First-principles data

GGA-PBE predicts that platinum difluoride (PtF₂) (space group P4₂/mnm) (remark: doubtful: it relaxed to a cell whose proportions differ from the given one's by over 8%) has a volume of 14.6 A^3/atom.
rigid-ion Morse (force field) predicts that cubic ZrO2 (space group Fm-3m) (at 16 GPa) has a volume of 10.5 A^3/atom. In experiments on ZrO2 (Fm-3m) at ambient pressure, the volume is 11.34 Å³/atom (diffraction).
GGA-PBE predicts that Cs2PbGeBr6 (space group P4/mmm) has a volume of 39.8 A^3/atom.
GGA-PBEsol gives TlNaI₂ (space group P4/mmm) a volume of 33.6 A^3/atom.
PET-OMAD-S (machine-learned potential) gives BAlAsSb (space group R3m) a volume of 20.3 A^3/atom.
GGA-PBE gives WMoN₂ (space group P6₃/mmc) (under biaxial strain of -0.8% in the (0001) plane) a volume of 10.0 A^3/atom.
GGA-PBE gives Cd₃F₂Br₂Cl₂ (space group Fmmm) a volume of 29.9 A^3/atom.
DFT-LDA predicts that YScInN₃ (space group I4mm) has a volume of 12.5 A^3/atom.